{"compound": "Pb3S3Sn2Te2", "space_group": "Cm", "system": "substitutional P on the S site (next to 5 Pb and 1 Sn), substitution level 1/9", "method": "HSE06", "computed largest energy gap near the Fermi level [eV]": 0.607, "computed HOMO-LUMO gap [eV]": 0.000}
{"compound": "AgAuS4", "space_group": "P2/c", "method": "r²SCAN", "formation energy per atom [eV per atom]": -0.09}
{"compound": "Cr4S8Sn", "space_group": "F-43m", "system": "(001) surface plane, film thickness 10.0 Å", "method": "HSE06", "ionization potential (IP) [eV]": 6.10}
{"compound": "AlPdPt6", "space_group": "P4/mmm", "method": "TPSS", "average DOS within approximately ±0.4 eV of the Fermi level [states/eV per atom]": 0.928}
{"compound": "CdHg4S2Se3", "space_group": "I-4m2", "method": "r²SCAN", "average volume per atom [Å³/atom]": 28.1}
{"compound": "KGeNO", "space_group": "Pca21", "system": "(100) surface, 11.5 Å film", "method": "r²SCAN", "surface energy [J/m^2]": 0.93}
{"compound": "LaCo2As2", "space_group": "I4/mmm", "method": "PBEsol", "average volume per atom [Å³/atom]": 16.7, "experimental value": "volume = 17.21 Å³/atom (298 K, diffraction)"}
{"compound": "Y6ZnGeN8", "space_group": "P-42m", "system": "neutral Y interstitial, 32-atom cell, from the pure elements", "method": "PBEsol", "remark": "doubtful", "defect formation energy [eV]": -1.48}
{"compound": "C6NbTa4Ti", "space_group": "Pmm2", "system": "substitutional Mn on the Ti site, substitution level 1/4", "method": "r²SCAN", "cell parameter a [Å]": 3.141, "unit-cell edge length b [Å]": 4.451, "lattice constant c [Å]": 9.419, "mean distance between the dopant and its 6 nearest neighbours [Å]": 2.197, "ΔV_atom/V_atom [%]": -0.084}
{"compound": "ordered Cd0.8Zn0.2O", "space_group": "R3m", "system": "substitutional Ga on the Zn site, substitution level 1/4", "method": "vdW-DF3-opt2", "remark": "doubtful: it includes the strain energy of another functional's geometry", "energy of substitution [eV]": -1.19}
{"compound": "Si6VW2", "space_group": "C222", "system": "(001) surface plane, film thickness 6.4 Å", "method": "TASK", "computed VBM–CBM gap [eV]": 0.00}
{"compound": "SrCaY4O8", "space_group": "F-43m", "method": "LDA (VWN)", "CBM effective mass [m₀]": 0.44}